## Sr2RuNbO6 (No. 123)
GGA-PBEsol results
net magnetic moment: 0.10 μB per atom

## CuInO2 (P3m1)
GGA-PBE results
calculated band gap: 0.00 eV

## Pb2TiNbO6 (P4/mmm)
MACE-MPA-0 (machine-learned potential) results
lowest optical phonon at the zone centre (negative if imaginary): -71.95 cm⁻¹

## B2 MgAg
GGA-PBEsol results
remark: without LO-TO splitting
highest zone-center phonon frequency: 209 cm⁻¹

## SmMn2Si2 (No. 139)
GGA-PBEsol results
density of states within about 0.2 eV of the Fermi level: 2.047 states/eV per atom
spin polarisation near the Fermi level: 60.93 %
largest spin moment on one atom: 5.245 μB

## h-ScN (No. 194)
PET-OMat-S (machine-learned potential) results
lowest optical phonon at the zone centre (negative if imaginary): 272.6 cm⁻¹

## Ca3Li3SbPAs (No. 174)
GGA-PBEsol results
mean electron effective mass: 0.29 electron masses

## ordered MoS0.25Te1.75 (No. 8)
rev-vdW-DF2 results
remark: doubtful
hole mass (harmonic mean over directions): 2.950 m_e

## corundum-type In2O3 (No. 167), [1-100], [0001] shear strain component = +1.5%
HSE06@PBE results
calculated band gap: 2.68 eV
experiment: unstrained In2O3 (corundum type, R-3c): band gap = 3.0 eV (approximate)

## TaMo (Cmmm), +2.25% biaxial strain in the (100) plane
EAM (force field) results
volume: 17.0 Å³ per atom

## TaWMo (No. 42), +3% isotropic strain within the (001) plane
GGA-PBE results
density of states within about 0.2 eV of the Fermi level: 0.499 states/eV per atom
mean Fermi velocity: 7.204 10⁵ m/s
energy relative to the unstrained cell: 33.44 meV/atom
mean in-plane stress, positive in tension: 10.18 GPa

## defect chalcopyrite ZnGa2S4 (I-4), +2% biaxial strain in the (001) plane, other dimensions held
AM05 results
mean electron effective mass: 0.22 electron masses

## Ga7AlP3As5 (No. 8)
PET-OMAD-S+D3(BJ) (machine-learned potential) results
shear modulus (Hill average): 39.81 GPa
Young's modulus (Hill average): 101.5 GPa

## Hf5Nb3 (Pm), at 20 GPa
LDA results
lattice constant a: 5.208 Å
lattice constant b: 2.771 Å
lattice constant c: 9.554 Å
density: 14.10 g/cm³
mean distance to the nearest neighbour: 2.700 Å
shortest distance from Hf to its first shell of neighbours: 2.670 Å

## RbWN2F (No. 123)
optB86b-vdW results
density of states within about 0.2 eV of the Fermi level: 0.331 states/eV per atom

## Bi2As4SeTe8 (Cm)
PBE+D3(BJ) results
remark: doubtful: the gap is so narrow that the bands may be inverted
mean electron effective mass: 0.09 electron masses

## CuMnO2 (No. 2)
optB88-vdW results
largest spin moment on one atom: 3.487 μB
experiment: ordered moment = 3.03 μB (triclinic low-temperature crednerite (C-1 setting), for Mn, 4 K, neutron powder diffraction)

## Ga6Al2TeSe7 (No. 156)
r2SCAN+D3(BJ) results
lattice constant a: 3.792 Å
lattice constant c: 32.48 Å
density: 4.733 g/cm³
mean distance to the nearest neighbour: 2.462 Å
shortest distance from Se to its first shell of neighbours: 2.450 Å
longest distance from Se to its first shell of neighbours: 2.475 Å

## HfSSe (No. 156)
PBE+D3(BJ) results
volume: 23.2 Å³ per atom

## FePt2Ni (No. 123)
LDA results
remark: doubtful: it includes the strain energy of another functional's geometry
formation energy: -0.16 eV per atom

## LiSbTe2 (No. 5)
LDA results
energy relative to the P-3m1 order: 26.06 meV/atom

## SiTe2 (No. 164), at the lattice parameters of VTe2
PBE+D3(BJ) results
density of states at the Fermi level: 0.444 states/eV per atom
mean Fermi velocity: 7.490 10⁵ m/s

## LuF3 (No. 164), -3.6% uniaxial deformation along [0001], cell otherwise fixed
SevenNet-0 (machine-learned potential) results
lowest optical phonon at the zone centre (negative if imaginary): 77.54 cm⁻¹

## ordered Cd0.5Hg0.5Te (No. 156)
r²SCAN results
lowest optical phonon at the zone centre (negative if imaginary): 21.99 cm⁻¹

## GeS, isolated sheet
HSE06@PBE results
calculated smallest direct gap: 2.460 eV

## Ta2Nb3C5 (Immm), -1.5% uniaxial strain along [100]
r²SCAN results
calculated band gap: 0.00 eV

## ordered In0.5Ga0.5Sb (No. 156)
MACE-MPA-0 (machine-learned potential) results
lowest optical phonon at the zone centre (negative if imaginary): 42.86 cm⁻¹

## GeSi3 (P3m1), +3% biaxial strain in the (0001) plane, other dimensions held
GGA-PBE results
remark: doubtful: the gap is so narrow that the bands may be inverted
hole mass (harmonic mean over directions): 0.148 m_e

## Ba2SrSn3O9 (No. 164)
MACE-MPA-0 (machine-learned potential) results
bulk modulus: 135 GPa

## W3Mo (P2/m), -0.75% uniaxial strain along [100]
GGA-PBEsol results
density of states within about 0.2 eV of the Fermi level: 0.495 states/eV per atom
uniaxial stress, positive in tension: -2.841 GPa

## WTe2, isolated sheet
GGA-PBE results
electron affinity: 3.46 eV

## B1 CaTe
HSE06@PBE results
calculated band gap: 2.34 eV
experiment: optical gap = 4.1 eV